With rigid-ion Morse (force field), we obtain for trigonal ZnMg2O3 in P-3m1 (-1% uniaxial strain along [0001]) a strain energy of 0.802 meV/atom and a tension-positive uniaxial stress of -2.732 GPa. With r2SCAN, we obtain for orthorhombic TiPbBa2O6 in Pmm2 (-2.4% uniaxial strain along [100]) a lattice parameter a of 4.054 Å, a cell parameter along the b axis of 8.273 Å, a c lattice constant of 4.273 Å, a density of 7.251 g cm⁻³, a mean distance to the closest neighbouring atom of 2.141 Å and a minimum distance from Pb to its nearest neighbors of 2.028 Å. Calculations on cubic In2O3 (-3% biaxial strain in the (001) plane, other dimensions held) with PBEsol yield a conduction-band effective mass of 0.19 mₑ. When unstrained In2O3 (cubic, Ia-3) is measured, the electron mass is 0.3 m_e. With PBE, we obtain for GeSiO4 in F-43m (remark: doubtful) a lattice parameter a of 7.724 Å. With WC, we obtain for Hf3Zr in Pmm2 (-1.2% biaxial strain in the (010) plane) a DOS within ~0.2 eV of E_F of 0.851 states/eV per atom and a Fermi velocity averaged over the Fermi surface of 3.130 10⁵ m/s. Calculations on tetragonal Al2CoNb in P4/mmm (spins ferromagnetic) with LDA (remark: doubtful: it includes the strain energy of another functional's geometry) yield an enthalpy of formation of -0.33 eV/atom. With PBE, we obtain for Fe3PtNi4 in R-3m a net spin moment of 1.34 μB/atom. With SevenNet-l3i5 (machine-learned potential), we obtain for low cristobalite (SiO2) an arithmetic mean of the Voigt and Reuss shear moduli of 40.77 GPa, a modulus of elasticity (Hill average) of 65.74 GPa, a second-order elastic constant C11 of 57.07 GPa, a second-order elastic constant C12 of 2.91 GPa, a second-order elastic constant C13 of -5.52 GPa and a second-order elastic constant C33 of 46.38 GPa. Experiment gives it a shear modulus of 39.1 GPa (α-cristobalite, 298 K, isotropic average), a Young's modulus of 65.2 GPa (Hill average of Brillouin-scattering elastic constants), a C11 of 59.4 GPa (single crystal, Brillouin scattering), a C12 of 3.8 GPa (single crystal, Brillouin scattering), a C13 of -4.4 GPa (Brillouin scattering) and a C33 of 42.4 GPa (Brillouin scattering). With PBE, we obtain for monoclinic ordered RbO3Br0.5Cl0.5 in Cm a m_h* (harmonic average over directions) of 2.362 mₑ. With LAK, we obtain for hexagonal MoN in P63/mmc (+5.4% shear strain between [1-100] and [0001]) a DOS within ~0.2 eV of E_F of 0.367 states/eV per atom. With GFN1-xTB (tight binding), we obtain for orthorhombic ordered Mo0.75W0.25S2 in Imm2 (+1% biaxial strain in the (010) plane) (remark: doubtful: it relaxed to a cell whose proportions differ from the given one's by over 8%) a strain energy of 2.179 meV/atom and a mean biaxial stress (tension positive) of 1.948 GPa. With PBEsol, we obtain for monoclinic ordered In0.4Ga0.6N in C2 (-1% uniaxial strain along [010]) a lattice parameter a of 10.45 Å, a cell parameter along the b axis of 4.650 Å, a c lattice constant of 7.402 Å, a density of 6.591 g cm⁻³, a mean distance to the closest neighbouring atom of 1.989 Å and a minimum distance from Ga to its nearest neighbors of 1.947 Å. Calculations on tetragonal TaAlPb2O6 in P4/mmm (+4.5% shear strain between [001] and [110]) with PBE0@PBE yield a calculated minimum direct band gap of 3.497 eV. Calculations on a nanosheet of HfS2 with r2SCAN+rVV10 (remark: without LO-TO splitting) yield a highest Γ-point phonon frequency of 331 cm-1. With LDA, we obtain for hexagonal AlTi6SiC4 in P-6m2 (+3% biaxial strain in the (0001) plane, other dimensions held) a DOS within ~0.4 eV of E_F of 0.324 states/eV per atom. Calculations on InWAs3 in R-3c (on the lattice of LaWAs3) with TPSS yield a calculated bandgap of 0.00 eV.